Simulation summary

Task: estimate the vdW-DF3-opt1 result for vanadium substituting for tin in L12 Ni3Sn (1 out of 8) (remark: doubtful: it includes the strain energy of another functional's geometry).
Answer: energy of substitution -0.26 eV

Task: estimate the DFT (r2SCAN) result for lead substituting for germanium in Heusler FeCo2Ge (25% Pb substitution) (remark: doubtful).
Answer: spin polarization around the Fermi energy 1.41 %

Q: What does r2SCAN+rVV10 give for the (100) surface of SrCoRuGe2 [I-4m2] (4.1 Å film)?
A: The net magnetic moment μ is 0.41 μB/atom.

Q: What does HSEsol give for the (100) surface of SrCoSi [P4/nmm] (3.9 Å film) (remark: doubtful: it includes the strain energy of another functional's geometry)?
A: The surface energy is 1.22 J/m².

Task: estimate the N12 result for a (101) slab of tetragonal MoRh5Ga4 [P4/mmm, tetragonal] (d_slab = 11.3 Å).
Answer: DOS within ~0.2 eV of EF 0.533 states/eV per atom

Q: What does DFT (r2SCAN) give for tetragonal Hf4MnRh3 [P4/mmm, tetragonal]?
A: The elastic constant C33 is 297.1 GPa, the elastic constant C44 is 60.75 GPa, the polycrystalline Poisson's ratio ν (Hill average) is 0.362, the aggregate compressional wave velocity VP is 4.430 km/s, the transverse acoustic velocity vT in polycrystalline form is 2.062 km/s and the Debye temperature derived from elastic moduli is 270.0 K.

Q: What does DFT (PBEsol) give for a (100) slab of monoclinic SrSiAs2O8 [C2/m, monoclinic] (d_slab = 3.9 Å)?
A: The conduction band minimum below the vacuum level is 5.62 eV.

Q: What does DFT (PBEsol) give for a (110) slab of tetragonal Cs3Au2Br [P4/mmm, tetragonal] (d_slab = 5.9 Å)?
A: The surface energy is 0.15 J/m².

Q: What does TM give for monoclinic Ni2Co4PdPt [Pm, monoclinic]?
A: The DOS within ~0.4 eV of EF is 0.957 states/eV per atom, the spin polarization around the Fermi energy is -62.72 % and the maximum spin magnetic moment on a single atom is 1.830 μ_B.

Task: estimate the TASK result for the (110) surface of La2Pd2O5 [P42/m] (9.4 Å film).
Answer: theoretical smallest valence-to-conduction band gap at the same k-point 1.210 eV

Task: estimate the Stillinger-Weber (force field) result for rhombohedral ordered Hg0.6Zn0.4Te [R3m, rhombohedral].
Answer: wavenumber of the lowest-lying optical phonon at the Brillouin zone centre (negative if imaginary) 21.92 cm⁻¹

Q: What does hybrid DFT (HSE06) give for a neutral Ge-on-P antisite in a sheet of GeP (48-atom cell, P-rich) (remark: doubtful: it includes the strain energy of another functional's geometry)?
A: The formation enthalpy is 1.66 eV.

Task: estimate the hybrid DFT (HSE06) result for Ga3Al2N2P3 [Cm].
Answer: theoretical Eg 0.92 eV

Task: estimate the r2SCAN+D3(BJ) result for La substituting for Ca in CaMg2Ti2O7 [Imm2] (1 in 4).
Answer: M_tot per cell 1 μ_B and maximum spin magnetic moment on a single atom 0.113 μ_B

Task: estimate the DFT (PBEsol) result for cobalt substituting for ruthenium in monoclinic OsRuP4 [P2/m, monoclinic] (1 out of 8).
Answer: energy of substitution 0.61 eV

Q: What does MACE-MPA-0 (machine-learned potential) give for Cs4Cu3AgO4 [Fmm2]?
A: The E_form is -1.01 eV/atom.

Q: What does r2SCAN+SOC give for the (100) surface of ZrTa2WC4 [I-4m2] (8.9 Å film)?
A: The theoretical Eg is 0.00 eV.

Q: What does PET-MAD-S 1.6 (machine-learned potential) give for rhombohedral ordered Cs0.25K0.75AcCl4 [R-3m, rhombohedral]?
A: The E_form is -2.58 eV/atom.

Q: What does hybrid DFT (HSE06) give for a neutral Zr vacancy in ZrNb2Al [P4/mmm] (32-atom cell, from the pure elements) (remark: doubtful: it includes the strain energy of another functional's geometry)?
A: The formation enthalpy is 3.28 eV.

Q: What does DFT (r2SCAN) give for trigonal RhNi3Se8 [P-3m1, trigonal]?
A: The DOS within ~0.4 eV of EF is 0.367 states/eV per atom.

Q: What does DFT (r2SCAN) give for a (11-20) slab of rhombohedral RuRh2Pd [R-3m, rhombohedral] (d_slab = 9.4 Å)?
A: The surface energy is 2.54 J/m².

Q: What does hybrid DFT (HSE06) give for CuAgAl2S2Te2 [P1]?
A: The shear modulus (VRH average) is 24.45 GPa, the E_Hill is 64.30 GPa, the E_mix (ref. CuAlSTe and AgAlSTe, both Cc) is 8.478 meV atom⁻¹, the polycrystalline Poisson's ratio ν (Hill average) is 0.315, the aggregate compressional wave velocity VP is 4.397 km/s and the transverse acoustic velocity vT in polycrystalline form is 2.284 km/s.

Q: What does hybrid DFT (HSE06) give for a (001) slab of orthorhombic BaCu2Se2 [Pnma, orthorhombic] (d_slab = 5.3 Å)?
A: The theoretical smallest valence-to-conduction band gap at the same k-point is 1.405 eV.
When bulk BaCu2Se2 (Pnma) is measured, the band gap is 1.8 eV (powder, 295 K, diffuse reflectance).

Q: What does DFT (r2SCAN) give for a (001) slab of orthorhombic Hf5NbRu6 [Immm, orthorhombic] (d_slab = 13.6 Å)?
A: The average distance from each atom to its closest neighbor is 2.701 Å, the film thickness (nucleus to nucleus) is 11.55 Å and the separation of the closest pair of atoms is 2.536 Å.